compound; space group; system; theory; heat of formation [eV per atom]; experiment
triclinic AsS7; P1, triclinic; -; r2SCAN+rVV10; 0.0; -
monoclinic Sn8PtZn15O32; C2/m, monoclinic; ISPIN = 1; r2SCANh; -1.7; -
orthorhombic GaCuTeS; I212121, orthorhombic; -; r2SCAN+rVV10; -0.5; -
orthorhombic Re2TiB4; Immm, orthorhombic; -; r2SCAN; -0.6; -
monoclinic Ba4Ge3O10; C2, monoclinic; -; r2SCAN; -2.5; -
monoclinic Hf7CaS12; C2/m, monoclinic; -; r2SCAN; -1.8; -
monoclinic Ga15MnAs15Se; Cm, monoclinic; -; r2SCAN; -0.3; -
ThRu2P2; P3221; -; r2SCAN; -1.1; -
tetragonal MgBa2O2Cl2; I4/mmm, tetragonal; -; r2SCAN; -2.9; -
Ta2Mn2Co3NiSb4; C2; -; r2SCAN; -0.3; -
monoclinic TiNaS4; C2/c, monoclinic; -; r2SCAN; -1.0; -
rhombohedral Th2Cs2As3; R-3m, rhombohedral; -; r2SCAN+rVV10; -1.2; -
rhombohedral Nb4HfIn4Ba7O24; R3m, rhombohedral; -; r2SCAN; -2.9; -
tetragonal GaFe8; I4/mmm, tetragonal; -; r2SCAN; 0.0; -
tetragonal BeZn2HgTe4; P-42m, tetragonal; -; r2SCAN; -0.4; -
tetragonal VZrGe; P4/nmm, tetragonal; -; r2SCAN; -0.8; -
hexagonal Ni12Hf2P7; P-6, hexagonal; -; r2SCAN; -0.7; -
Sc5Si3; P63/mcm; -; r2SCAN; -0.8; formation enthalpy = -719.1 kJ/mol (solute-solvent drop calorimetry at 1473 K)
rhombohedral Hf3Al10Ga6Gd12O48; R-3, rhombohedral; -; r2SCAN; -3.3; -
fcc indium; -; -; r2SCAN+rVV10; 0.0; -
triclinic TiCs2P4O13; P-1, triclinic; -; HSE06; -2.5; -
Rb2PtI6; Fm-3m; -; r2SCAN; -0.9; -
Nb3Cu2Tl2; P4/nmm; -; r2SCAN; 0.1; -
AgIn2AlSb2Te2; P-4m2; -; r2SCAN+rVV10; -0.3; -